Computed values

AsOF (P21), started as P1
functional: HSE06+D3(BJ)
volume: 16.6 Å3/atom

AlTi2BiO6 (I4mm)
functional: PET-OMat-S (machine-learned potential)
isotropic shear modulus μ (Hill approximation): 39.58 GPa
VRH-averaged elastic modulus E: 105.2 GPa
elastic constant C$_{11}$: 163.5 GPa
elastic constant C$_{12}$: 89.62 GPa
elastic constant C$_{13}$: 69.04 GPa
elastic constant C$_{33}$: 143.1 GPa

Cu$_{4}$Ag$_{3}$Ni (P2/m, no. 10)
functional: DFT-HSE06
calculated E$_{g}$: 0.00 eV

Hf$_{3}$Pb$_{4}$O$_{10}$ (I4/mmm, no. 139)
functional: DFT-r2SCAN
hole conductivity effective mass (directional harmonic mean): 0.634 m₀

Cd$_{2}$BaP$_{2}$ (P-3m1, no. 164), biaxially strained by +3% in the (11-20) plane
functional: DFT-PBEsol
remark: without LO-TO splitting
highest optical phonon frequency at Γ: 245 cm⁻¹
lab value: unstrained Cd2BaP2 (P-3m1): highest zone-centre phonon 262 cm⁻¹ (powder, Raman)

CoIrTi$_{6}$ (I4/mmm, no. 139), +2.25% shear, axes [110] and [001]
functional: DFT-PBEsol
⟨d$_{NN}$⟩: 2.633 Å
shortest bond length from Ti to its first coordination sphere: 2.589 Å
first-shell Ti bond distance (max.): 3.323 Å

VTi$_{3}$B$_{4}$ (Cm, no. 8), +0.75% [100] uniaxial strain
functional: DFT-r2SCAN
first-shell V bond distance (max.): 2.504 Å
avg. transverse strain ε$_{T}$: -0.135 %

C7H11NO5 (P-1), -1% uniaxial strain along [010]
functional: HSE06+D3(BJ)
volume: 8.8 Å3/atom
lab value: unstrained C7H11NO5 (P-1): volume 9.05 Å³/atom (295 K, diffraction)

TaWMo4CuIr (Pmm2), +3% biaxial strain in the (010) plane
functional: MS1
remark: doubtful: the average over energy may be far from the value at the Fermi level itself, and can even change the other way
near-Fermi-level density of states (DOS, window half-width ≈ 0.2 eV): 1.113 states/eV per atom

β1-Cu3Al (Fm-3m)
functional: DFT-r2SCAN
near-Fermi-level density of states (DOS, window half-width ≈ 0.2 eV): 0.254 states/eV per atom
Fermi velocity averaged over the Fermi surface: 12.30 10⁵ m/s

Pb$_{5}$Sr$_{3}$O$_{8}$ (I4mm, no. 107), in the Ba$_{3}$Pb$_{5}$O$_{8}$ lattice
functional: DFT-r2SCAN
threshold energy for strong absorption (10 per micrometer): 2.866 eV
spectral reflectance at 589 nm: 20.39 %
refractive index at a wavelength of 589 nm: 2.647
k at 589 nm: 0.000
refractive index at a wavelength of 193 nm: 1.589
k at 193 nm: 1.454

GaAu$_{2}$PtSc$_{4}$ (R-3m, no. 166), in the Sc$_{4}$PtCu$_{2}$Ga lattice
functional: PET-OMat-S (machine-learned potential)
B$_{0}$: 141 GPa